{"compound": "Ag2Zr(SeO3)2F2", "space_group": "Cmce", "experimental value": "band gap 3.12 eV (powder, 295 K, diffuse reflectance)", "method": "DFT-HSE06", "computed band gap Eg [eV]": 3.75}
{"compound": "UCoAs₂", "space_group": "P4/nmm, #129", "method": "DFT-r2SCAN", "DOS-weighted average of E − EF over occupied As 4s states [eV]": -11.29, "As 4p PDOS per atom integrated over occupied states": 3.4, "DOS-weighted average of E − EF over occupied As 4p states [eV]": -3.59}
{"compound": "Sr2CdUS5", "space_group": "Cmc21", "method": "r2SCAN+rVV10", "ΔEf [eV/atom]": -1.87}
{"compound": "MgGa₂Te₄", "space_group": "I422, #97", "method": "r2SCAN+rVV10", "computed smallest valence-to-conduction band separation at the same k-point [eV]": 0.21, "computed band gap in the presence of spin-orbit coupling [eV]": 0.00}
{"compound": "CaZnCo₂F₈", "space_group": "Cmmm, #65", "method": "r2SCAN+U", "stiffness coefficient c11 [GPa]": 193, "stiffness coefficient c12 [GPa]": 23.2, "stiffness coefficient c13 [GPa]": 94.9, "stiffness coefficient c22 [GPa]": 182, "stiffness coefficient c23 [GPa]": 67.0, "stiffness coefficient c33 [GPa]": 188}
{"compound": "rutile-type ruthenium(IV) oxide", "experimental value": "band gap 0 eV (rutile, metallic, no gap)", "method": "DFT-HSE06", "computed band gap Eg [eV]": 0.61}
{"compound": "MnCo₂Zn", "space_group": "P4/mmm, #123", "method": "DFT-r2SCAN", "electric field gradient Vzz at Mn [×10²¹ V/m²]": -0.17, "quadrupole asymmetry parameter for manganese": 0.00, "magnitude of the Mn quadrupole coupling constant [MHz]": 1.39, "highest Mn NQR frequency [MHz]": 0.417, "electric field gradient Vzz at Co [×10²¹ V/m²]": 2.55, "quadrupole asymmetry parameter for cobalt": 0.00}
{"compound": "C15H11I2MnN3", "space_group": "C2/c", "method": "r2SCAN+rVV10", "mean atoms-in-molecules (AIM) charge on Mn [e]": 1.32, "mean atoms-in-molecules (AIM) charge on C [e]": 0.20, "mean atoms-in-molecules (AIM) charge on N [e]": -1.36, "mean atoms-in-molecules (AIM) charge on H [e]": 0.09, "mean atoms-in-molecules (AIM) charge on I [e]": -0.65}
{"compound": "Ca₂PdGa₁₀", "space_group": "I4/mmm, #139", "method": "DFT-r2SCAN", "CIE L*": 83, "color coordinate a*": -2, "yellowness (b*)": 1, "metric chroma C*ab": 2}
{"compound": "AgCm₂Cl₈", "space_group": "C2/m, #12", "method": "r2SCAN+rVV10", "valence-band effective DOS at 300 K [per cm³]": 2.8e+20, "spacing between the uppermost valence band and the next one of like spin [eV]": 0.49, "separation of the valence-band edges of the two spin channels [eV]": 0.30}
{"compound": "La2PdAl10", "space_group": "I4/mmm", "method": "DFT-r2SCAN", "ħω_p (intraband, unscreened) [eV]": 3.39, "minimum Drude plasma frequency over polarization directions [eV]": 2.02, "lowest plasmon energy [eV]": 14.19, "LSPR quality factor −ε′/ε″ (λ = 633 nm)": 0.13, "solar absorptivity of the opaque material [%]": 38, "fraction of daylight transmitted by a 10-nm-thick film [%]": 17}
{"compound": "CsLiNbCl₆", "space_group": "P-31c, #163", "method": "r2SCAN+rVV10 shifted to the HSE06 gap", "refractive index for 589 nm light polarised normal to the c axis": 1.68, "real part of the refractive index for E ∥ c at 589 nm": 1.76}
{"compound": "HgZnTe₂", "space_group": "R3m, #160", "method": "r2SCAN+rVV10", "ΔE(VB1–VB2) [eV]": 0.00}
{"compound": "SrCrF₄", "space_group": "I4/mcm, #140", "method": "r2SCAN+U", "stiffness coefficient c11 [GPa]": 97.4, "stiffness coefficient c12 [GPa]": 52.2, "stiffness coefficient c13 [GPa]": 56.4, "stiffness coefficient c33 [GPa]": 133, "stiffness coefficient c44 [GPa]": 31.5, "stiffness coefficient c66 [GPa]": 33.7}
{"compound": "PbBeSi₂O₆", "space_group": "C2/c, #15", "method": "DFT-r2SCAN", "Pb 6s PDOS per atom integrated over occupied states": 1.8, "mean energy of the filled lead 6s states measured from the valence band edge [eV]": -5.02, "Pb 6p PDOS per atom integrated over occupied states": 0.8, "mean energy of the filled lead 6p states measured from the valence band edge [eV]": -2.85, "Si 3p PDOS per atom integrated over occupied states": 0.9, "mean energy of the filled silicon 3p states measured from the valence band edge [eV]": -4.96}
{"compound": "RbKSr₂Bi₂", "space_group": "P4mm, #99", "method": "r2SCAN+rVV10 shifted to the HSE06 gap", "refractive index for 589 nm light polarised normal to the c axis": 3.25, "real part of the refractive index for E ∥ c at 589 nm": 3.31}